DFT results

* nitrogen (N) [Immm], at 6 GPa: r2SCAN+D3(BJ) (remark: doubtful: two programs disagree under rev-vdW-DF2) lattice constant c 4.190 Å
* Cs₂AgF₅ [P4/mmm]: r²SCAN (remark: doubtful) lattice constant c 4.700 Å
* CaCrMnP₂ [I4̄m2], -3% biaxial strain in the (100) plane: PBEsol lattice constant c 9.759 Å, density 4.913 g/cm³, mean distance to the nearest neighbour 2.384 Å, shortest distance from Ca to its first shell of neighbours 2.951 Å, longest distance from Ca to its first shell of neighbours 3.154 Å, strain normal to the (100) plane 2.071 %
* rhombohedral potassium niobate, -1% biaxial strain in the (11-20) plane: r²SCAN lattice constant c 6.915 Å, density 4.656 g/cm³, mean distance to the nearest neighbour 2.060 Å, shortest distance from O to its first shell of neighbours 1.889 Å, longest distance from O to its first shell of neighbours 2.136 Å, strain normal to the (11-20) plane 0.686 % [expt.: unstrained KNbO3 (Amm2): density = 4630 kg/m³ (single crystal)]
* tetragonal silicon disulfide, -0.5% uniaxial strain along [100]: r²SCAN lattice constant c 8.727 Å, density 2.299 g/cm³, mean distance to the nearest neighbour 2.135 Å, shortest distance from Si to its first shell of neighbours 2.135 Å, longest distance from Si to its first shell of neighbours 2.136 Å, mean transverse strain 0.082 % [expt.: unstrained SiS2 (I-42d): a = 5.42, c = 8.718 Å (diffraction); unstrained SiS2 (orthorhombic, Ibam): density = 2.02 g/cm³]